First-principles data

- MgVO3 [Cmcm], As substituting for V, 1 in 6: DFT-PBEsol computed largest gap near EF 1.737 eV, computed HOMO-LUMO energy gap ΔEHL 0.329 eV
- PtRuTa2 [No. 139]: DFT-PBEsol V/N 15.7 A^3/atom
- CaI2 (calcium iodide), sheet: DFT-PBEsol valence band maximum below the vacuum level 6.67 eV
- CoTa4P [No. 124], Te_{P} defect, 1 of 4 replaced: DFT (r2SCAN) substitutional energy 3.74 eV
- (11-20) corundum-type indium(III) sulfide surface, t_film = 13.1 Å: PBEsol+D3(BJ) EA 5.68 eV
- Mn2ZrLiSe6 [No. 164], neutral Zr_{i} defect, 30-atom supercell, elemental reference states: DFT-PBEsol (remark: doubtful: it includes the strain energy of another functional's geometry) formation energy -2.49 eV
- BaMgAsF [P4/nmm], (100) surface, 10.9 Å film: hybrid DFT (HSE06) computed lowest direct band-gap energy E_dir 1.973 eV
- AgPd3Ti2 [No. 123], neutral V_{Pd} defect (next to 4 Ag, 4 Pd and 4 Ti), supercell size: 24 atoms: DFT-PBEsol mean outward relaxation of the nearest neighbours around the defect -0.019 Å, greatest distance moved by any host atom 0.089 Å
- B2 TlSm: DFT-PBEsol V/N 29.1 A^3/atom; vs observed: volume 28.09 Å³/atom (diffraction)
- In8Zn, (100) film, parent-cubic {110} orientation, thickness of about 10 Å, with replacement of the outermost indium by aluminum: DFT-PBEsol work function φ 3.92 eV
- AgRuSc4 [No. 123], Os_{Ru} defect, 1 of 4 replaced: r²SCAN+SOC density of electronic states g(E) within roughly 0.4 eV on either side of the Fermi level 1.073 states/eV per atom
- (100) AlCu2BS4 surface [No. 82], t_film = 7.6 Å: hybrid DFT (HSE06) average nearest-neighbor distance 2.026 Å, separation of the film's two opposite outermost atomic planes 7.844 Å, min. internuclear distance 1.787 Å
- ordered Ba2PdTe0.75S0.25 [No. 12]: DFT (r2SCAN) reciprocal of the direction-averaged inverse hole effective mass 0.327 m_e, E_mix (ref. Ba2PdS and Ba2PdTe, both Imma) 23.64 meV per atom
- GaCu4Ca2Si3 [No. 115], neutral V_{Si} defect (4-fold site), supercell size: 30 atoms: DFT-PBEsol density of electronic states g(E) within roughly 0.4 eV on either side of the Fermi level 0.425 states/eV per atom
- Hf4BC3 [No. 221], O_{B} defect, 1 of 4 replaced: DFT (r2SCAN) substitutional energy -5.94 eV
- Bi2Se3O10 [No. 15], Mn_{Se} defect (3-fold site), 1 of 6 replaced: hybrid DFT (HSE06) substitutional energy -1.25 eV
- Ag3PS4 (silver tetrathiophosphate) [No. 31], Rh_{P} defect, 1 of 4 replaced: DSH computed largest gap near EF 1.697 eV, computed HOMO-LUMO energy gap ΔEHL 1.697 eV; vs observed: undoped Ag3PS4 (Pmn21): band gap 2.43 eV (powder, diffuse reflectance)
- Co4Cu7Al [Cm], neutral Co vacancy (next to 1 Al, 2 Co and 9 Cu), 36-atom cell, from the pure elements: PET-OMat-S (machine-learned potential) formation energy 0.77 eV
- (101) Al4Ag surface [No. 139], t_film = 11.4 Å: DFT (r2SCAN) work function φ 4.25 eV
- HfTi3O8 [Cm], neutral O vacancy (site 1 of 8), 36-atom cell, from the pure elements: DFT (r2SCAN) (remark: doubtful) formation energy 5.40 eV
- fergusonite lutetium tantalate [No. 15], Mn_{Ta} defect, 1 of 4 replaced: BEEF-vdW total spin magnetic moment of the cell 1.999 μ_B, max. atomic spin moment ms 1.671 μ_B
- Ag3AsO4 (silver(I) arsenate) [No. 2], neutral Ag_{i} defect, supercell size: 32 atoms: hybrid DFT (HSE06) computed largest gap near EF 0.741 eV, computed HOMO-LUMO energy gap ΔEHL 0.000 eV; vs observed: Ag3AsO4 (P-43n): optical gap 1.55 eV (from a Tauc plot for direct transitions, at an unstated temperature, by diffuse reflectance, on a powder)
- Sc3Rh [Pnma], (110) surface, 7.8 Å film: hybrid DFT (HSE06) computed band gap Eg 0.00 eV; vs observed: bulk Sc3Rh (phase not stated): band gap 0 eV (a metal, no gap)
- ordered Zr3Sn0.5Ge0.5Si [No. 38]: N12 enthalpy of formation -0.96 eV/atom